CuO in P4$_{2}$/mmc, tetragonal, (001) biaxial strain, ε = -1.5% by GGA-PBE => volume 11.1 Å³/atom [measured: unstrained CuO (C2/c): volume = 10.13 Å³/atom (diffraction)]
ScGaSb$_{2}$ in P3m1, trigonal by optB88-vdW (remark: doubtful) => hole mass (harmonic mean over directions) 0.195 m_e
cubic perovskite LaAlO$_{3}$ by GGA-PBEsol => lowest optical phonon at the zone centre (negative if imaginary) 150.7 cm⁻¹, mean electronic relative permittivity 4.844, long-wavelength refractive index (mean over directions) 2.201, birefringence (extraordinary less ordinary index) 0.000 [measured: LaAlO3 (perovskite, R-3c): electronic permittivity = 4.51 (single crystal, FTIR reflectivity with factorized TO-LO fit); LaAlO3 (phase not stated): refractive index = 4.98 (at 299792 nm, at 1 THz)]
SiGeO4 in F-43m by rigid-ion Morse (force field) (remark: without LO-TO splitting) => highest zone-center phonon 1112 cm-1
AgCd$_{2}$FeTe$_{4}$ in Cm, monoclinic by r2SCAN meta-GGA (remark: doubtful: it includes the strain energy of another functional's geometry) => formation energy -0.26 eV/atom
SnGeO$_{2}$ in P4/nmm, tetragonal by r2SCAN+rVV10 (remark: without LO-TO splitting) => highest zone-center phonon 556 cm-1
3C-BaRuO$_{3}$ by HSEsol => largest spin moment on one atom 1.501 μB
antifluorite K$_{2}$OsBr$_{6}$ by r2SCAN meta-GGA => density of states within about 0.2 eV of the Fermi level 0.532 states/eV per atom, spin polarisation near the Fermi level -100 %, largest spin moment on one atom 1.502 μB
SrVOF$_{4}$ in Fdd2, orthorhombic by r2SCAN meta-GGA => magnetic moment 0.14 μB/atom
LiRh$_{2}$Si$_{2}$ in P4/mbm, tetragonal by PW91 => theoretical band gap 0.00 eV
Mg$_{4}$InCrO$_{7}$ in P6$_{3}$/mmc, hexagonal by PBE+U => magnetic moment 0.23 μB/atom
AuBeSb in P6$_{3}$mc, hexagonal by GGA-PBEsol => formation energy 0.04 eV/atom
zinc-blende TiN by revPBE => bulk modulus 190 GPa [measured: TiN (cubic, Fm-3m): bulk modulus = 325 GPa]
Fe$_{6}$PtCo in P4/mmm, tetragonal, (110) biaxial strain, ε = -1.5% by EAM (force field) => energy relative to the unstrained cell 3.342 meV/atom, mean in-plane stress, positive in tension -3.052 GPa
MgVAsO$_{6}$ in Cm, monoclinic, +1.5% strain applied along the [001] axis by GGA-PBEsol (remark: doubtful) => hole mass (harmonic mean over directions) 4.819 m_e
MgZnO2 in R3m by PW91 => theoretical smallest direct gap 1.607 eV [measured: MgZnO2 (alloy, P63mc): band gap = 4.5 eV (film)]
YTiO$_{3}$ in P6$_{3}$/mmc, hexagonal by GGA-PBE => magnetic moment 0.09 μB/atom [measured: YTiO3 (orthorhombic GdFeO3-type perovskite, Pnma): saturation moment per atom = 0.16 μB (single crystal, magnetometry)]
InAlAsBi in Pmm2, orthorhombic, (100) biaxial strain, ε = -2% by GGA-PBEsol => volume 29.1 Å³/atom
NaLiV2O6 in C2/c, -2% biaxial strain in the (001) plane by GGA-PBEsol => energy relative to the unstrained cell 2.570 meV/atom, mean in-plane stress, positive in tension -1.279 GPa
Mg$_{3}$NiSi$_{2}$O$_{8}$ in Pmc2$_{1}$, orthorhombic by r2SCAN meta-GGA => magnetic moment 0.14 μB/atom
Sr$_{2}$CoTeO$_{6}$ in I4/m, tetragonal by GGA-PBE => volume 13.2 Å³/atom
FeNiSi2O6 in R-3 by RPBE => density of states within about 0.2 eV of the Fermi level 0.479 states/eV per atom, spin polarisation near the Fermi level -100 %, largest spin moment on one atom 3.769 μB
LaBiGa$_{2}$O$_{6}$ in P4/mmm, tetragonal by SevenNet-l3i5 (machine-learned potential) => volume 11.9 Å³/atom
spinel Sn$_{3}$N$_{4}$ in Fd$\bar{3}$m, cubic, at 6 gigapascals by PET-MAD-S 1.6 (machine-learned potential) => volume 12.8 Å³/atom